Calculations on the (111) facet of Br₆Rb₂W (space group Fm-3m, no. 225) (film 17.9 angstroms in thickness) with r2SCAN+SOC yield a DOS near E$_{F}$ (about ±0.2 eV) of 1.010 states/eV per atom.
With hybrid DFT (HSE06), we obtain for the (11-20) FrZnAs surface (space group P-6m2, hexagonal) (6.4 Å thin film) a conduction band minimum below the vacuum level of 2.23 eV.
Calculations on Ir substituting for Pd in Ba$_{4}$PdP$_{2}$ (space group I-42d, tetragonal) (sublattice concentration 1/4) with r2SCAN+rVV10 (remark: doubtful) yield a substitution energy E$_{sub}$ of 1.92 eV.
Experiment gives undoped HgO (Pnma) a band gap of 1.9 eV (powder). Calculations on Cu substituting for Hg in HgO (space group P3$_{2}$21, trigonal) (sublattice concentration 1/12) with DD-r2SCANH yield a computed largest spacing between adjacent energy levels near the Fermi level of 2.803 eV, a computed HOMO-LUMO gap of 2.803 eV, a net magnetic moment of the simulation cell (spin only) of 1 Bohr magnetons and a maximum site-projected spin moment of 0.749 Bohr magnetons.